Calculated properties

With WC, we obtain for MnCdB4H16 (Cmm2) a largest spin moment on one atom of 4.332 μB. With PET-OMat-S (machine-learned potential), we obtain for tetragonal HfZr2GeO8 (P-4m2) (at 5 GPa) a volume of 11 Å³ per atom. With DFT (LDA), we obtain for hexagonal CoFe (P-6m2) a bulk modulus of 330 GPa. Measurements on CoFe (Pm-3m) find a bulk modulus of 188 GPa (300 K). Calculations on LiMnRhO4 (Imma) (-1% uniaxial strain along [100]) with PBE+U yield a largest spin moment on one atom of 3.019 μB. With PET-OMAD-S (machine-learned potential), we obtain for tetragonal La3Ta2N3O4 (I-4m2) (remark: without LO-TO splitting) a highest zone-center phonon frequency of 779 cm⁻¹. With DFT-PBE, we obtain for CsCl-type CoSi (Pm-3m) a volume of 11 Å³ per atom. Calculations on orthorhombic Al2O3 (alumina) (Pnma) with DFT-PBE yield a density of 4.027 g/cm³, a mean distance to the nearest neighbour of 1.881 Å, a lattice constant a of 6.972 Å, a lattice constant b of 2.693 Å, a lattice constant c of 8.955 Å and a mean distance from the Al site to its 7 nearest neighbours of 2.039 Å. In the lab, Al2O3 (phase not stated) shows a density of 4 g/cm³ (300 K). Calculations on orthorhombic chromium vanadate (Cmcm) (-1% uniaxial strain along [001]) with SCAN (remark: doubtful) yield a hole mass (harmonic mean over directions) of 2.095 m_e. Calculations on a 2D sheet of VAsCl with DFT (r2SCAN) yield a largest spin moment on one atom of 1.061 μB. With DFT-PBE, we obtain for cubic AlGa3P4 (P-43m) (+2.4% biaxial strain in the (001) plane, other dimensions held) a mean electron effective mass of 0.11 electron masses. Calculations on Pb5C3Ge2 (Imm2) with DFT (LDA) yield a volume of 21 Å³ per atom. Calculations on beta-germanium nitride (+1.5% uniaxial strain along [0001]) with DFT-PBEsol yield a lattice constant a of 8.067 Å, a lattice constant c of 3.144 Å, a density of 5.133 g/cm³, a mean distance to the nearest neighbour of 1.850 Å, a shortest distance from Ge to its first shell of neighbours of 1.843 Å and a longest distance from Ge to its first shell of neighbours of 1.859 Å. In the lab, unstrained Ge3N4 (P63/m) shows a = 8.038, c = 3.074 Å (powder). In the lab, unstrained Ge3N4 (phase not stated) shows a density of 5.2 g/cm³.